Ga2 N7 Sc5 [No. 166], +1.5% biaxial (0001) strain at constant perpendicular cell length | GGA-PBE | mean nearest-neighbour distance: 2.240 Å | distance from nitrogen to the closest atom in its first coordination shell: 2.210 Å | d_max from N to its first coordination shell: 2.274 Å
Bi1 Co1 O2 S1 [No. 25], at a pressure of 3 GPa | rev-vdW-DF2 | lattice parameter a: 3.510 Å | b: 4.210 Å | c: 4.833 Å | calculated density: 7.718 g/cm3 | mean nearest-neighbour distance: 2.045 Å | distance from bismuth to the closest atom in its first coordination shell: 2.510 Å
Hf1 O4 Si1 [No. 65] | PBE+U | theoretical E_gap: 1.94 eV; vs experimental value: Hf1 O4 Si1 (amorphous): band gap 6.0 eV
Ba4 O10 Pt1 Ti2 [No. 64], +2% [010] uniaxial strain | GGA-PBEsol (remark: doubtful) | reciprocal of the direction-averaged inverse hole effective mass: 2.468 m0
Ga2 Ge1 Mn1 Te5 [No. 156] | DFT-LDA (remark: doubtful: it includes the strain energy of another functional's geometry) | heat of formation: -0.08 eV per atom
MgSnO2 [P21/m] | DFT-LDA (remark: doubtful: it includes the strain energy of another functional's geometry) | heat of formation: -2.08 eV per atom
O6 Sr1 Zr3 [No. 155] | vdW-DF2 (remark: doubtful: the gap is so narrow that the bands may be crossed or inverted) | theoretical Eg (direct): 0.233 eV
orthorhombic GeS [Pnma] | GW (G₀W₀@PBE) | theoretical Eg (direct): 1.534 eV; vs experimental value: smallest direct gap 1.6 eV (single crystal, room-temperature absorption)
Cd1 Mn1 Te2 [No. 160], -2.25% [11-20] uniaxial strain | SevenNet-0+D3(BJ) (machine-learned potential) (remark: not the ground state) | E_strain: 0.935 meV atom⁻¹ | applied uniaxial stress (σ > 0 for tension): -0.464 GPa
C1 Co2 Fe1 Sn1 [No. 123], (001)-plane biaxial strain: +1.5% | WC | net magnetic moment μ: 0.37 Bohr magnetons per atom
Sn [Immm] | RPBE | DOS near EF (about ±0.4 eV): 0.543 states/eV per atom
S1 Se1 Zr1, nanosheet | HSE06@PBE | theoretical E_gap: 1.52 eV